Simulation summary

With PET-OMAD-S (machine-learned potential), we obtain for W$_{3}$Nb$_{2}$ (space group No. 69) a heat of formation of 0.0 eV/atom.
With GGA-PBEsol, we obtain for SnGe2Si3N8 (space group Pm) (remark: doubtful: it includes the strain energy of another functional's geometry) a heat of formation of -0.5 eV/atom.
With r²SCAN+rVV10, we obtain for BaCaTiSnO$_{6}$ (space group No. 82) (remark: doubtful: it includes the strain energy of another functional's geometry) a heat of formation of -3.0 eV/atom.
Calculations on MgZnO2 (space group Pm) with GGA-PBEsol yield a heat of formation of -2.1 eV/atom.
With PBE+U, we obtain for CuVP$_{2}$O$_{8}$ (space group No. 11) a heat of formation of -2.3 eV/atom.
Measurements on Ni3P (I-4) find a formation enthalpy of -192 kJ/mol (give or take 0.021, interpolated from the trend with composition, by direct drop calorimetry). Calculations on trinickel phosphide (Ni$_{3}$P) (space group No. 194) with GGA-PBEsol yield a heat of formation of -0.3 eV/atom.
With GGA-PBE, we obtain for HfTiN$_{2}$ (space group No. 187) a heat of formation of -1.6 eV/atom.
Calculations on NbCo$_{4}$Ni$_{3}$Si$_{4}$ (space group No. 6) with GGA-PBEsol yield a heat of formation of -0.5 eV/atom.
Calculations on an atomically thin sheet of Mn$_{2}$PAsS$_{6}$ with GGA-PBE yield a heat of formation of -0.3 eV/atom.
With GGA-PBEsol, we obtain for LaYAl$_{2}$O$_{6}$ (space group No. 155) (remark: doubtful: it includes the strain energy of another functional's geometry) a heat of formation of -3.4 eV/atom.
Calculations on SnPtSSe3 (space group P3m1) with rev-vdW-DF2 yield a heat of formation of -0.4 eV/atom.
Calculations on SrRuO3 (space group I4/mcm) with revPBE (remark: doubtful: it includes the strain energy of another functional's geometry) yield a heat of formation of -1.6 eV/atom.
With PBE+U, we obtain for KCr$_{7}$O$_{12}$ (space group No. 148) a heat of formation of -2.1 eV/atom.
With GGA-PBE, we obtain for PtNiSi (space group No. 216) a heat of formation of -0.2 eV/atom.
Calculations on HfMoTi$_{2}$O$_{8}$ (space group No. 65) with BLYP (remark: doubtful: it includes the strain energy of another functional's geometry) yield a heat of formation of -3.0 eV/atom.
With GGA-PBE, we obtain for SnSiO4 (space group F-43m) a heat of formation of -2.0 eV/atom.